AsGa2O7PZn (R3) / DFT (PBEsol) / V/N: 13.4 A^3/atom
ε-Ti2N (P42/mnm) / AM05 / V/N: 12.0 A^3/atom; vs measured: volume = 12.37 Å³/atom (diffraction)
BaPb2Rh3 (P6/mmm) / AM05 / V/N: 21.5 A^3/atom
C7Cr3Mo3N5W6 (P1) / DFT (PBEsol) / V/N: 9.6 A^3/atom